Calculated properties

1. 6R-TaS₂ (R3m, no. 160), (0001) in-plane biaxial strain of -1.5%: rev-vdW-DF2 mean atomic volume 19 Å³/atom; vs experimental value: unstrained TaS2 (Fmm2): volume 35.06 Å³/atom (diffraction)
2. hexagonal Se4 W3 (P6₃/m, no. 176): HSE06 hybrid DFT mean atomic volume 20 Å³/atom
3. tetragonal Cu2 Hf1 Zn1 (P4/mmm, no. 123): BEEF-vdW mean atomic volume 15 Å³/atom
4. B19 TiAu martensite: EAM (force field) mean atomic volume 18 Å³/atom; vs experimental value: TiAu (Pm-3m): volume 17.23 Å³/atom (diffraction)
5. tetragonal Ge4 Pd3 Sr2 Zn1 (P4̄m2, no. 115), uniaxial strain ∥ [001]: -1%: DFT (PBEsol) mean atomic volume 19 Å³/atom
6. tetragonal Ni1 W2 (I4/mcm, no. 140): PET-OMat-S (machine-learned potential) mean atomic volume 14 Å³/atom
7. tetragonal Bi1 S2 Y2 (I4/mmm, no. 139): WC mean atomic volume 27 Å³/atom
8. monoclinic Al2 Se1 Sn2 Te1 (P2/m, no. 10): r²SCAN+rVV10 mean atomic volume 30 Å³/atom
9. rhombohedral Cr4 La1 Se8 (R3̄m, no. 166), FM ordering: r2SCAN meta-GGA mean atomic volume 24 Å³/atom
10. orthorhombic Al3 Ir1 Ti2 (Cmmm, no. 65): r2SCAN meta-GGA mean atomic volume 15 Å³/atom
11. monoclinic Ca2 In1 Pt2 (C2/c, no. 15): DFT (PBEsol) mean atomic volume 22 Å³/atom
12. La4InSbSe2 (P2/m): SevenNet-l3i5 (machine-learned potential) mean atomic volume 32 Å³/atom